First-principles data

Calculations on LiOCN [R3m] with HSE yield a calculated band-gap energy of 6.33 eV.
With G0W0 with spin-orbit coupling, we obtain for Ba₂H₂Te [I4/mmm] a calculated band-gap energy of 2.96 eV.
With r2SCAN+rVV10, we obtain for Na4SrSb2 [R-3m] a calculated band-gap energy of 1.30 eV.
With DD-r2SCANH with spin-orbit coupling, we obtain for BeGeN₂ [Pmc2₁] a calculated band-gap energy of 5.50 eV. Experimentally, BeGeN2 (Pmc21) has a band gap of 4.9 eV (powder, diffuse reflectance).
With r²SCAN, we obtain for TiCoAl₅ intermetallic [P4/mmm] a calculated band-gap energy of 0.00 eV.
Calculations on pyrochlore Lu₂Sn₂O₇ with DD-r2SCANH with spin-orbit coupling yield a calculated band-gap energy of 5.51 eV.
With r2SCAN+rVV10, we obtain for tetragonal RbCrF3 perovskite [I4/mcm] a calculated band-gap energy of 1.45 eV.
Calculations on ScZr₂O₅Br [P2₁/m] with GW (G₀W₀@r2SCAN) yield a calculated band-gap energy of 4.92 eV.
Calculations on Zn₂BrF₃ [P2₁] with HSE yield a calculated band-gap energy of 4.50 eV.
Calculations on calcium gold arsenide (Ca₂AuAs) [Fm3̄m] with HSE yield a calculated band-gap energy of 0.38 eV.
With HSE, we obtain for CsCl·3H₂O [P6̄] a calculated band-gap energy of 6.58 eV.
Calculations on Th₃Pt₄ intermetallic [I4̄3d] with r²SCAN yield a calculated band-gap energy of 0.00 eV.